At the M08-HX level, a neutral gallium-on-indium antisite defect in tetragonal ordered In0.5Ga0.5As (P-4m2) (32-atom cell) shows a computed largest Eg near the Fermi energy of 3.154 eV and a computed ε(lowest unoccupied) − ε(highest occupied) of 3.154 eV. Measurements on In0.5Ga0.5As (alloy) find a band gap of 0.8 eV (polycrystal, 100 K, direct, n = 5e16 to 2.5e18 cm-3, photoconductivity).
According to HSE12, monoclinic AlGa2AsSb2 (Pm) has a computed largest Eg near the Fermi energy of 0.970 eV and a computed ε(lowest unoccupied) − ε(highest occupied) of 0.970 eV.
According to HSE06 hybrid DFT, oxygen-site sulfur (next to 1 Zn) in orthorhombic ZnSr2O3 (Immm) (1 in 15) has a computed largest Eg near the Fermi energy of 2.475 eV and a computed ε(lowest unoccupied) − ε(highest occupied) of 2.475 eV.
According to HSE06 hybrid DFT, yttrium-site calcium (site 2 of 2) in hexagonal InYO3 (P63cm) (1 in 6) has a computed largest Eg near the Fermi energy of 3.172 eV, a computed ε(lowest unoccupied) − ε(highest occupied) of 0.000 eV, a total spin moment per cell of 1 Bohr magnetons and a maximum local spin moment of 0.104 Bohr magnetons. In the lab, undoped InYO3 (P63cm) shows a band gap of 3.8 eV (powder, diffuse reflectance edge).
At the DD-r2SCANH level, AgAlTe2 (I-42d) shows a computed largest Eg near the Fermi energy of 2.379 eV and a computed ε(lowest unoccupied) − ε(highest occupied) of 2.379 eV. Experiment gives it a band gap of 2.27 eV (300 K, room-temperature measurement quoted from Tell et al.).
According to revPBE0, a neutral oxygen interstitial in monoclinic Ta2CaO6 (C2/m) (36-atom cell) has a computed largest Eg near the Fermi energy of 6.055 eV and a computed ε(lowest unoccupied) − ε(highest occupied) of 6.055 eV. Experiment gives undoped Ta2CaO6 (phase not stated) a band gap of 4.0 eV.
At the r2SCAN+rVV10 level, oxygen-site hydrogen (site 2 of 3) in monoclinic CaSeO3 (P21/c) (1 in 24) shows a computed largest Eg near the Fermi energy of 2.094 eV and a computed ε(lowest unoccupied) − ε(highest occupied) of 1.139 eV.
According to DFT-LDA, monoclinic Li3NaCs2As2 (Pm) has a computed largest Eg near the Fermi energy of 0.375 eV and a computed ε(lowest unoccupied) − ε(highest occupied) of 0.375 eV.